First-principles data

Formula & Space group & Case & Method & Unit cell dimension a [angstrom] & Theoretical density [g/cm3] & Nearest-neighbor distance averaged over all atoms [angstrom] & Smallest first-neighbour distance of bismuth [angstrom] & Maximum first-shell Bi–neighbour separation r_max [angstrom] & Strain averaged over the two transverse directions [%] & measured \\
\hline
rock-salt LuBi & Fm-3m, #225 & +1.6% [111] uniaxial strain & GGA-PBEsol & 6.144 & 11.00 & 3.072 & 3.072 & 3.072 & -0.515 & unstrained LuBi (Fm-3m): a = 6.14 Å (polycrystal, X-ray diffraction) \\